MnTe (space group F-43m), -0.75% biaxial strain in the (111) plane by r²SCAN -> largest local spin magnetic moment μ_spin 4.510 Bohr magnetons, orbital moment of the most magnetic element 0.012 Bohr magnetons, ΔE vs. the undeformed cell 0.773 meV atom⁻¹, mean biaxial stress (tension positive) -0.509 GPa [lab value: unstrained MnTe (P63/mmc): ordered moment 4.35 μB (single crystal, for Mn, single-crystal neutron diffraction at 90 K)]
Fe₇Sn₇F₃₄ (space group C2/m, monoclinic) by r²SCAN+rVV10 (remark: not the ground state) -> largest local spin magnetic moment μ_spin 4.096 Bohr magnetons
defect chalcopyrite manganese gallium selenide, +1% strain along [001], no Poisson relaxation by TPSS -> largest local spin magnetic moment μ_spin 4.299 Bohr magnetons, ΔE vs. the undeformed cell 0.318 meV atom⁻¹, uniaxial stress (+ tensile, − compressive) 0.493 GPa [lab value: unstrained MnGa2Se4 (I-4): ordered moment 4.8 μB (for Mn, neutron powder diffraction at 4.2 and 3 K)]
KCdCrBr₆ (space group P312, trigonal) by PBEsol -> largest local spin magnetic moment μ_spin 2.877 Bohr magnetons, magnetocrystalline anisotropy energy E_MCA (positive favors an easy axis) 0.000 meV atom⁻¹, magneto-crystalline anisotropy energy (MAE) per volume (positive values favour an easy axis) 0.001 MJ/m³, orbital moment of the most magnetic element 0.019 Bohr magnetons
NaBaVF₆ (space group P312, trigonal), (0001) in-plane biaxial strain of -0.5% by LDA -> largest local spin magnetic moment μ_spin 1.709 Bohr magnetons, ΔE vs. the undeformed cell 0.148 meV atom⁻¹, mean biaxial stress (tension positive) -0.315 GPa
K4NiO4 (space group C2/m), spins alternating (110) planes by r²SCAN -> largest local spin magnetic moment μ_spin 0.967 Bohr magnetons, relative energy E_rel (FM-initialized state taken as zero) 0.17 meV per Ni atom
CsCr₅Se₈ (space group C2/m, monoclinic), at a pressure of 0.5 GPa by HSE06 -> largest local spin magnetic moment μ_spin 3.210 Bohr magnetons
Cu₂GaTiS₄ (space group I4̄, tetragonal) by r²SCAN -> largest local spin magnetic moment μ_spin 0.844 Bohr magnetons
wolframite-type nickel molybdate, up-up-down spin configuration by HSE06 -> largest local spin magnetic moment μ_spin 1.685 Bohr magnetons, energy relative to the FM-initialized state -9.827 meV per Ni atom [lab value: NiMoO4 (C2/m): ordered moment 1.45 μB (for Ni, 1.5 K, neutron powder diffraction)]
iron monophosphide (space group I4/mmm, tetragonal) by HSE03 -> largest local spin magnetic moment μ_spin 2.775 Bohr magnetons [lab value: FeP (MnP-type orthorhombic, helimagnetic, Pnma): ordered moment 0.37 μB (for Fe, neutron diffraction)]
BaYb₂NiO₅ (space group Immm, orthorhombic), +1.5% strain along [001], no Poisson relaxation by HSE06 (remark: 4f moments left out) -> largest local spin magnetic moment μ_spin 1.704 Bohr magnetons, ΔE vs. the undeformed cell 2.300 meV atom⁻¹, uniaxial stress (+ tensile, − compressive) 3.878 GPa
MnFe3Te4 (space group P-42m) by HSE06 -> largest local spin magnetic moment μ_spin 4.443 Bohr magnetons
Ca₃V₂O₆ (space group R3̄c, rhombohedral) by HSE06 -> largest local spin magnetic moment μ_spin 1.849 Bohr magnetons
TaMnRhPt (space group Pmmm), spins up-up-down by PBEsol+SOC -> largest local spin magnetic moment μ_spin 2.260 Bohr magnetons, highest atom-resolved orbital moment mL in absolute value 0.027 Bohr magnetons
Co6SnO8 (space group I4/mmm) by r²SCAN -> largest local spin magnetic moment μ_spin 2.530 Bohr magnetons
Cu4P2O9 (space group Pnma), on the lattice of Ni4P2O9 by r²SCAN+rVV10 -> largest local spin magnetic moment μ_spin 0.734 Bohr magnetons
C₆H₁₈Cr₂N₁₂ (space group R3̄, rhombohedral), -1.6% uniaxial deformation along [11̄00] by r²SCAN+rVV10 -> largest local spin magnetic moment μ_spin 2.696 Bohr magnetons, ΔE vs. the undeformed cell 0.163 meV atom⁻¹, uniaxial stress (+ tensile, − compressive) -0.324 GPa
CaFeOS (space group Cmc2₁, orthorhombic) by PBEsol -> largest local spin magnetic moment μ_spin 2.989 Bohr magnetons
CaCoS₂O₈ (space group C2/m, monoclinic), +1% strain along [100], no Poisson relaxation by r²SCAN -> largest local spin magnetic moment μ_spin 2.731 Bohr magnetons, ΔE vs. the undeformed cell 0.097 meV atom⁻¹, uniaxial stress (+ tensile, − compressive) 0.812 GPa
BaLa2FeO6 (space group R-3) by HSE03 -> largest local spin magnetic moment μ_spin 2.085 Bohr magnetons
CuF3 (space group C2/m), +3% shear strain between [010] and [001] by HSE06+D3(BJ) -> largest local spin magnetic moment μ_spin 1.185 Bohr magnetons
Ca₃Fe₂O₅Br₂ (space group I4/mmm, tetragonal), lattice parameters set to Ca₃Fe₂O₅Cl₂ values by HSE06 -> largest local spin magnetic moment μ_spin 4.219 Bohr magnetons
strontium nickel tungstate (space group I4/m, tetragonal), +2% uniaxial deformation along [001] by LDA+U -> largest local spin magnetic moment μ_spin 1.782 Bohr magnetons [lab value: Sr2NiWO6 (I4/m): ordered moment 1.9 μB (for Ni, give or take 0.2, at 1.5 K, by neutron diffraction, on a powder)]
Mg₇MnO₈ (space group P4/mmm, tetragonal), +1% uniaxial deformation along [110] by PBEsol+U -> largest local spin magnetic moment μ_spin 4.434 Bohr magnetons
H₂MnO₂ (space group C2/m, monoclinic), (001) in-plane biaxial strain of -3% by vdW-DF-C09 -> largest local spin magnetic moment μ_spin 4.438 Bohr magnetons, ΔE vs. the undeformed cell 8.239 meV atom⁻¹, mean biaxial stress (tension positive) -5.335 GPa [lab value: unstrained H2MnO2 (P-3m1): ordered moment 4.95 μB (powder, for Mn, low-temperature magnetic structure determination)]
V₂TeSe₆ (space group P3̄1m, trigonal) by HSE12 -> largest local spin magnetic moment μ_spin 1.861 Bohr magnetons
InCoI3 (space group C2/m) by rev-vdW-DF2 -> largest local spin magnetic moment μ_spin 2.212 Bohr magnetons
sodium hexafluoroiridate(IV) (space group P3̄1m, trigonal), +1% (0001) biaxial strain, out-of-plane dimension fixed by r²SCAN+rVV10 -> largest local spin magnetic moment μ_spin 0.601 Bohr magnetons
Mg₄VO₅ (space group I4/m, tetragonal), 120° spin-spiral state by PBEsol -> largest local spin magnetic moment μ_spin 2.495 Bohr magnetons, E − E(FM start) -69.88 meV per V atom
BaSrMnZn2As2O2 (space group I4mm), -0.5% biaxial strain in the (001) plane by HSE06 -> largest local spin magnetic moment μ_spin 4.454 Bohr magnetons
MnC18N5H16O4 (space group P-1), +4.5% uniaxial strain along [001], other dimensions held by mBEEF -> largest local spin magnetic moment μ_spin 3.670 Bohr magnetons
TmInTe₂ (space group R3̄m, rhombohedral) by HSEsol -> largest local spin magnetic moment μ_spin 1.907 Bohr magnetons